DFT results

vdW-DF3-opt2 gives yellow HgI2 (Cmc2_1, orthorhombic) a V/N of 38.6 Å3/atom. When it is measured, the volume is 40.75 Å³/atom (diffraction).
GGA-PBE gives MgAlCr2O6 (R3) a formation energy per atom of -2.32 eV/atom.